Calculated properties

1. MoVTi2N2 in Imm2, +1% [010] uniaxial strain: DFT (LDA) volume per atom 11.5 Å³/atom
2. Sn2LaKO6 in P4/mmm: DFT-r2SCAN volume per atom 13.4 Å³/atom
3. Be2Li2CTe in P4mm: DFT-PBE volume per atom 13.1 Å³/atom
4. PbSi2 in P3m1: DFT-PBE volume per atom 27.0 Å³/atom
5. YCsO2 in P63/mmc, under 1.5 GPa pressure: DFT-PBEsol volume per atom 17.6 Å³/atom
6. MoBaP2O8 in C2/m: DFT-PBEsol volume per atom 14.3 Å³/atom [experimental value: volume = 14.06 Å³/atom (diffraction)]
7. Al2Ga3InP6 in R3, +0.5% [1-100] uniaxial strain: DFT-PBEsol volume per atom 21.1 Å³/atom
8. δ-WN in P-6m2, at 8 GPa: DFT-PBE volume per atom 10.1 Å³/atom [experimental value: WN (P-6m2) at ambient pressure: volume = 10.23 Å³/atom (diffraction)]